## Al2BN3 in P63mc
BLYP results
cell volume per atom: 9.4 Å³/atom

## YScAlInN₄ in Cm, -2.4% strain applied along the [001] axis
r2SCAN results
cell volume per atom: 11.9 Å³/atom

## ordered TiSi₀.₇₅Ge₀.₂₅ in Fmmm, +1.2% strain applied along the [001] axis
PBEsol results
cell volume per atom: 14.6 Å³/atom

## tetragonal K2SnCl6 in P4/mnc, -3% uniaxial strain along [001]
PBE results
cell volume per atom: 30.0 Å³/atom
experiment: unstrained K2SnCl6 (P4/mnc): volume 27.61 Å³/atom (diffraction)

## Sc₅InAlN₇ in Cm
r2SCAN results
cell volume per atom: 11.2 Å³/atom

## Ge2Ga2O5 in P-3m1
r2SCAN+rVV10 results
cell volume per atom: 11.5 Å³/atom

## InGa₂BAs₄ in P3m1
GFN1-xTB (tight binding) results
cell volume per atom: 21.5 Å³/atom

## Pb8S2Se3Te3 in Pmm2, +2% uniaxial strain along [001]
SevenNet-l3i5 (machine-learned potential) results
cell volume per atom: 32.3 Å³/atom

## ZnSe in P4/nmm
PBEsol+D3(BJ) results
cell volume per atom: 19.9 Å³/atom
experiment: ZnSe (F-43m): volume 22.55 Å³/atom (diffraction)

## SrCr₂Al₉ in P6/mmm
PBE results
cell volume per atom: 18.4 Å³/atom

## PdNiSi₂ in Pmn2₁, +1.2% strain applied along the [010] axis
PET-MAD-S 1.6 (machine-learned potential) results
cell volume per atom: 13.5 Å³/atom

## zinc-blende GaAs in F4̄3m, biaxially strained by -1% in the (001) plane
PBEsol results
cell volume per atom: 22.9 Å³/atom
experiment: unstrained GaAs (F-43m): volume 22.59 Å³/atom (diffraction)

## FeCoSn₂ in P6/mmm, biaxially strained by +3.6% in the (0001) plane
MACE-MPA-0 (machine-learned potential) results
cell volume per atom: 18.4 Å³/atom

## quartz-type BPO₄ in P3₁21, biaxially strained by +3% in the (0001) plane
PBEsol results
cell volume per atom: 10.2 Å³/atom
experiment: unstrained BPO4 (P3121): volume 9.48 Å³/atom (diffraction)

## MoMn2Si in Fm-3m
PBEsol results
cell volume per atom: 11.7 Å³/atom

## NiGa₄ in I4/mmm
PBEsol results
cell volume per atom: 16.5 Å³/atom

## CuInMn₂O₆ in C2/c
PBE+U results
cell volume per atom: 12.2 Å³/atom

## WReO₆ in P4/mmm, +2% strain applied along the [001] axis
PBEsol results
cell volume per atom: 13.8 Å³/atom

## Ni₄TiGeO₈ in F4̄3m, biaxially strained by +0.75% in the (111) plane
PET-OMat-S (machine-learned potential) results
cell volume per atom: 10.5 Å³/atom

## ordered GaP₀.₂As₀.₈ in R3m, biaxially strained by +1.5% in the (0001) plane
PET-OMat-S (machine-learned potential) results
cell volume per atom: 23.8 Å³/atom

## MoCrS₂Se₂ in P3m1, biaxially strained by +2.4% in the (0001) plane
rev-vdW-DF2 results
cell volume per atom: 18.9 Å³/atom

## TiSn3S8 in R-3m
SevenNet-0 (machine-learned potential) results
cell volume per atom: 23.4 Å³/atom

## hexagonal WSi₂ in P6₂22, biaxially strained by -1.5% in the (0001) plane
MACE-MPA-0+D3(BJ) (machine-learned potential) results
cell volume per atom: 12.9 Å³/atom
experiment: unstrained WSi2 (I4/mmm): volume 13.48 Å³/atom (diffraction)

## BaSc2TiO6 in R32
MACE-MPA-0 (machine-learned potential) results
cell volume per atom: 13.7 Å³/atom